monoclinic Ni1 Ru2 Si4 V1 (space group Pm) by DFT-PBEsol (remark: doubtful: the average over energy may be far from the value at the Fermi level itself, and can even change the other way) => density of states within about 0.2 eV of the Fermi level 0.648 states/eV per atom
orthorhombic Al2 Ga1 In1 Sb4 (space group Pmm2) by DFT-PBEsol => lowest optical phonon at the zone centre (negative if imaginary) 41.90 cm⁻¹
wurtzite InP by PBE+D4 => mean electron mass 0.05 electron masses [expt.: InP (P63mc): electron mass 0.078 m_e (nanostructure, along c, magneto-photoluminescence up to 29 T)]
β-quartz GeO₂ by HSE06@PBE => calculated band gap 4.86 eV [expt.: GeO2 (rutile, P42/mnm): band gap 4.68 eV (10 K, optical absorption)]
tetragonal Cd1 Hg1 O2 (space group P4/mmm), +2.25% strain along the [100] axis, no transverse cell relaxation by r²SCAN+SOC => calculated band gap 0.00 eV
orthorhombic Co6 Ru1 (space group Cmcm) by PET-OMat-S (machine-learned potential) (remark: without LO-TO splitting) => top optical phonon 320 cm⁻¹
cubic Bi1 K2 O6 Ta1 (space group Fm3̄m) by DFT-PBEsol (remark: without LO-TO splitting) => top optical phonon 823 cm⁻¹
cubic Cr1 Mn2 Sn1 (space group Fm3̄m) by PET-OMat-S (machine-learned potential) => longitudinal speed of sound in a polycrystal 3.471 km/s, transverse speed of sound in a polycrystal 2.332 km/s, elastic Debye temperature 314.9 K
orthorhombic Ag3 Cu2 Ni1 Sn2 (space group Pmm2) by MACE-MPA-0 (machine-learned potential) => energy of formation 0.05 eV per atom
stannite CuZn₂InSe₄, under 0.5 GPa by PET-MAD-S 1.6+D3(BJ) (machine-learned potential) (remark: without LO-TO splitting) => top optical phonon 224 cm⁻¹
tetragonal Fe1 Gd2 In8 (space group P4/mmm) by PBE+U => largest spin moment on one atom 6.950 μB
E-phase TiNiSi, under biaxial strain of -1% in the (001) plane by DFT-PBEsol => longest distance from Ni to its first shell of neighbours 2.860 Å, strain normal to the (001) plane 0.703 %
NbW3CrN5 (space group P3m1), -0.5% biaxial strain in the (0001) plane by DFT-PBEsol => density of states within about 0.2 eV of the Fermi level 0.568 states/eV per atom, spin polarisation near the Fermi level 19.55 %
3C-SiC (space group F4̄3m), under biaxial strain of +0.5% in the (001) plane by GFN1-xTB (tight binding) (remark: without LO-TO splitting) => top optical phonon 681 cm⁻¹ [expt.: unstrained SiC (3C (zinc blende), F-43m): highest zone-centre phonon 797.5 cm⁻¹ (292 K, FTIR reflectance)]
TlTi5S8 (space group C2/m), +1.2% biaxial strain in the (001) plane by DFT-r2SCAN => longest distance from S to its first shell of neighbours 2.536 Å, strain normal to the (001) plane -1.159 %
Sc2InGaN4 (space group P3m1), P3m1 order with 10% unlike pairs by PET-OMat-S (machine-learned potential) => energy of formation -0.94 eV per atom